Compound, Space group, Case, Functional, Remark, Result, lab value
HfGeO4, I41/a, +2.4% biaxial strain in the (001) plane, r2SCAN meta-GGA, -, volume 11 Å³/atom, unstrained HfGeO4 (I41/a): volume 10.34 Å³/atom (diffraction)
orthorhombic BaPtInSn2, Imm2, -, DFT (PBEsol), -, volume 26 Å³/atom, -
monoclinic NbSn3Se8, P2/m, -, r2SCAN+D3(BJ), -, lowest optical phonon at the zone centre (negative if imaginary) -56.31 cm⁻¹, -
orthorhombic BaTl2S2Se2, Cccm, -, MACE-MPA-0 (machine-learned potential), -, formation energy -0.7 eV/atom, -
cubic Pb2AlTaO6, Fm-3m, -, HSE06 hybrid DFT, -, volume 12 Å³/atom, -
tetragonal Hf3CN2, I4/mmm, -, r2SCAN meta-GGA, -, lattice constant a 3.220 Å; lattice constant c 13.77 Å; density 13.39 g/cm³; mean distance to the nearest neighbour 2.261 Å, -
cubic CoW, Pm-3m, at the lattice parameters of CoFe, PBEsol+DMFT, -, largest lasting moment of a d shell in the paramagnet 0.387 μB; largest instantaneous moment of a d shell 1.461 μB; mass enhancement of the quasiparticles 1.384, -
trigonal ZrTiNbN3, P3m1, -, r2SCAN meta-GGA, -, lattice constant a 3.122 Å; lattice constant c 7.642 Å; density 7.053 g/cm³; mean distance to the nearest neighbour 2.186 Å, -
Ca4ZnCdAs4, Cm, -, r2SCAN meta-GGA, -, hole mass (harmonic mean over directions) 0.310 m_e; highest zone-centre vibration of the computed cell 250.9 cm⁻¹; energy of mixing from Ca2CdAs2 and Ca2ZnAs2 in the Cmc21 structure 4.455 meV/atom, -
MgZn5S4Te2, Cm, -, HSE06 hybrid DFT, -, volume 23 Å³/atom, -
orthorhombic Y2RuPtZn, Imm2, -, DFT (PBEsol), -, density of states within about 0.2 eV of the Fermi level 0.530 states/eV per atom; shear modulus (Hill average) 39.07 GPa; Young's modulus (Hill average) 105.7 GPa; Poisson's ratio (Hill average) 0.353; longitudinal speed of sound in a polycrystal 4.344 km/s; transverse speed of sound in a polycrystal 2.069 km/s, -
tetragonal MgY2Ag, P4mm, -, PET-OMat-S (machine-learned potential), -, formation energy -0.2 eV/atom, -
trigonal HfZr4TaN6, P3m1, -, r2SCAN meta-GGA, -, density of states within about 0.4 eV of the Fermi level 0.279 states/eV per atom, -
orthorhombic ordered Sr0.5Ca0.5Al2PtPb, Amm2, -, HISS, -, calculated band gap 0.0 eV, -
pyrite-type magnesium peroxide, -, -, r2SCAN meta-GGA, -, lowest optical phonon at the zone centre (negative if imaginary) 228.0 cm⁻¹; mean lattice thermal conductivity at 300 K 39.75 W/(m K); mean lattice thermal conductivity at 300 K with a single isotope of each element 42.29 W/(m K), -
tetragonal ordered Cd0.5Zn0.5Se, P-4m2, under biaxial strain of +1% in the (001) plane, DFT (PBEsol), without LO-TO splitting, highest zone-center phonon 201 cm-1, -
tetragonal MgTi2Au3, P4/mmm, -, HSE06 hybrid DFT, -, density of states within about 0.2 eV of the Fermi level 0.486 states/eV per atom; spin polarisation near the Fermi level 14.65 %; largest spin moment on one atom 0.892 μB, -
rhombohedral Mo2CrMn3, R-3m, "(0001)-plane biaxial strain: +1%, cell clamped out of plane", DFT (PBEsol), without LO-TO splitting, highest zone-center phonon 345 cm-1, -
rhombohedral HfGe2Si3N8, R-3m, -, r2SCAN meta-GGA, -, electron effective mass 0.28 m_e, -
trigonal ZrPt2S5Se, P3m1, -, rVV10, -, elastic constant C44 17.05 GPa; Poisson's ratio (Hill average) 0.239, -
orthorhombic dinickel germanide, Pmmn, -, DFT-LDA, doubtful: it includes the strain energy of another functional's geometry, formation energy -0.3 eV/atom, Ni2Ge (Pnma): formation enthalpy -26.3 kcal/mol (298 K)
trigonal LiSrCuF6, P312, -, TM, -, magnetic moment 0.2 μB/atom, -
monoclinic ordered PbSi0.5Ge1.5, Cm, -, AM05, -, volume 28 Å³/atom, -
tetragonal Ru2AlP, P4/mmm, -, vdW-DF2, -, formation energy -0.4 eV/atom, -
monoclinic Y6Si3Te2S, C2/m, -, MACE-MPA-0 (machine-learned potential), -, shear modulus (Hill average) 40.56 GPa; Young's modulus (Hill average) 100.9 GPa; highest zone-centre vibration of the computed cell 262.4 cm⁻¹; energy of mixing from Y2SiTe and Y2SiS in the P4/mmm structure 4.149 meV/atom; Poisson's ratio (Hill average) 0.243; longitudinal speed of sound in a polycrystal 4.965 km/s, -
rhombohedral Mo2Ru4AgAl, R-3m, [0001] axis strained uniaxially by -1.2%, TM, -, "density of states within about 0.2 eV of the Fermi level 0.328 states/eV per atom; energy relative to the unstrained cell 2.294 meV/atom; uniaxial stress, positive in tension -4.147 GPa", -
Pt2Cu3Ag3, Fmmm, -, r2SCAN+D3(BJ)-ATM+SOC, -, formation energy 0.0 eV/atom, -
monoclinic SrCaMgTeO6, Cm, -, MACE-MPA-0+D3(BJ) (machine-learned potential), -, volume 12 Å³/atom, -
cubic PdCu4Sn, F-43m, -, DFT (PBEsol), -, formation energy -0.1 eV/atom, -
rhombohedral KAlS2, R-3m, -, DFT-LDA, -, formation energy -1.4 eV/atom, -
tetragonal Sc2TiSiC, P4/mmm, at the lattice parameters of Sc2TiGaC, DFT (PBEsol), -, lowest optical phonon at the zone centre (negative if imaginary) 123.7 cm⁻¹, -
monoclinic TiNb4, C2/m, -, optB88-vdW, -, volume 18 Å³/atom, -